1. rhenium(V) chloride in C2/c: r2SCAN+rVV10 largest atomic moment 1.07 μB, magnetisation 0.00 T, lead of parallel spins over the best other order -4 meV per magnetic atom
2. MgFe$_{2}$AsN in Cmcm: DFT (r2SCAN) largest atomic moment 2.32 μB, magnetisation 0.00 T, size of the spin polarisation at Fermi level 0.0 %, lead of parallel spins over the best other order -266.7 meV per magnetic atom
3. NaNiMoF$_{6}$ in P$\bar{3}$1c: r2SCAN+U (remark: the magnetic order is undecided) largest atomic moment 1.77 μB, magnetisation 0.49 T, lead of parallel spins over the best other order 0.0 meV per magnetic atom
4. UON in F-43m: DFT-PBEsol largest atomic moment 0.86 μB, magnetisation 0.32 T, size of the spin polarisation at Fermi level 93 %, lead of parallel spins over the best other order 36 meV per magnetic atom
5. cubic perovskite gadolinium orthoaluminate: DFT (r2SCAN) largest atomic moment 6.94 μB, magnetisation 0.00 T, lead of parallel spins over the best other order -1 meV per magnetic atom; vs lab value: GdAlO3 (Pnma): ordered moment 6.1 μB (for Gd, below 0.83 of the Néel temperature, neutron diffraction)
6. Pb2Fe5O9 in C2/m: r2SCAN+U largest atomic moment 3.93 μB, magnetisation 0.00 T, lead of parallel spins over the best other order -157 meV per magnetic atom
7. K$_{2}$Mn$_{2}$V$_{9}$O$_{17}$ in P1: r2SCAN+U (remark: the magnetic order is undecided) largest atomic moment 4.01 μB, magnetisation 0.22 T, lead of parallel spins over the best other order -14 meV per magnetic atom
8. Sc$_{2}$InGa in Cmcm: DFT (r2SCAN) (remark: the magnetic order is undecided) largest atomic moment 0.17 μB, magnetisation 0.09 T, size of the spin polarisation at Fermi level 34 %, lead of parallel spins over the best other order 3.6 meV per magnetic atom
9. Cr$_{3}$OsO$_{8}$ in C2/m: DFT (r2SCAN) largest atomic moment 2.10 μB, magnetisation 0.00 T, size of the spin polarisation at Fermi level 0.0 %, lead of parallel spins over the best other order -46.1 meV per magnetic atom
10. tungsten(IV) chloride in Ccc2: r2SCAN+U+rVV10 largest atomic moment 1.18 μB, magnetisation 0.18 T, lead of parallel spins over the best other order 1.3 meV per magnetic atom
11. Sr2CoWO6 in P-1: r2SCAN+U largest atomic moment 2.63 μB, magnetisation 0.00 T, lead of parallel spins over the best other order -1 meV per magnetic atom; vs lab value: Sr2CoWO6 (P21/c): ordered moment 2.35 μB (powder, for Co, 4 K, neutron diffraction)
12. Ag$_{3}$Rh$_{4}$O$_{8}$ in R$\bar{3}$m: DFT (r2SCAN) largest atomic moment 0.15 μB, magnetisation 0.00 T, size of the spin polarisation at Fermi level 0.0 %, lead of parallel spins over the best other order -2 meV per magnetic atom